Formula & Symmetry & System & Functional & Remark & Calculated band gap [eV] & experiment \\
\hline
TlGaSSe & P63mc & +2.4% biaxial strain in the (0001) plane & LDA & doubtful: the gap is so narrow that the bands may be crossed or inverted & 0.11 & - \\
LiO & P-62m & - & optB88-vdW & - & 1.64 & LiO (P63/mmc): optical gap 3.0 eV (powder, 295 K, UV/Vis diffuse reflectance) \\
ordered Sn0.125Si0.875 & I-42m, #121 & under 1 GPa & GLLB-SC & - & 0.78 & - \\
WRu5N3 & P3m1, #156 & - & HSE06 & - & 0.00 & - \\
MoN2F4 & P-1 & at 1 GPa & r2SCAN+rVV10 & - & 0.49 & - \\
Lu4Se3S3 & Pmc21 & - & r2SCAN & - & 0.98 & - \\
MnSnS4 & P2/m, #10 & shear strain of +4.5% between the [010] and [001] directions & HSE06 & doubtful & 0.42 & - \\
Ti4Fe & I4/m, #87 & ε_biax = -0.8% in the (001) plane & BEEF-vdW & - & 0.00 & - \\